First-principles data

r²SCAN with spin-orbit coupling run on Br2Ga2Hg3Te5 [Amm2, orthorhombic] finished: spin splitting at the valence edge in r2SCAN = 65 meV, Rashba coefficient of the valence edge in r2SCAN = 1.64 eV Å, share of the valence edge's spins on one axis in r2SCAN = 96 %, overall share of the valence edge's spins on one axis in r2SCAN = 95 %, spin splitting at the conduction edge in r2SCAN = 44 meV
DFT (r2SCAN) run on Li2O5Se2 [C2, monoclinic] finished: net moment = 0.00 μB/atom
AMSET (r²SCAN's bands fitted to HSE06's, with spin-orbit coupling) run on HSeY [P-6m2, hexagonal] finished: mobility with 10¹⁹ holes per cm³ at 300 K by AMSET = 211 cm²/(V s), rate at which polar phonons scatter holes in the pure crystal at 300 K = 31.0 per ps, share of polar phonons in the pure crystal's scattering of holes at 300 K = 98 %
PBEsol, at 300 K with vibrations run on NbP4 (niobium phosphide) [C2/c, monoclinic] finished: volume at 300 K with vibrations by PBEsol = 17.12 Å³ per atom
r²SCAN, from the optical spectrum run on Ti4MoC5 (titanium molybdenum carbide) [R-3m, rhombohedral] finished: plasma energy of the free electrons = 3.73 eV
DFT (r2SCAN) run on KCd(NO2)3 [R3] finished: energy of formation = -0.70 eV/atom
DFT (r2SCAN) run on B2SO6 [C2] finished: electronic permittivity = 2.52
DFT (r2SCAN) run on SrH (strontium hydride) [P4/nmm, tetragonal] finished: phonon-limited resistivity at 300 K along the best direction in r2SCAN = 9.79 μΩ cm, ratio of the highest to the lowest resistivity by direction in r2SCAN = 3.09, phonon-limited resistivity at 77 K by Ziman's formula in r2SCAN = 2.26 μΩ cm, rise of the phonon-limited resistivity with temperature at 300 K in r2SCAN = 0.435 % per K, Drude lifetime of the electrons at 300 K in r2SCAN = 38.0 fs, plasma energy in r2SCAN = 3.19 eV
DFT (r2SCAN) run on HgGaF4 (mercury gallium fluoride) [P21/c, monoclinic] finished: net moment = 0.00 μB/atom
DFT-PBEsol run on BaIr2P2 (barium iridium phosphide) [I4/mmm, tetragonal] finished: volume = 19.4 Å³/atom; vs expt.: volume = 19.58 Å³/atom (diffraction)
DFT (r2SCAN) run on Ge2NbSb2Zr [P4mm, tetragonal] finished: net moment = 0.00 μB/atom
DFT (r2SCAN) run on BaAu2Si2 [I4/mmm] finished: energy of formation = -0.43 eV/atom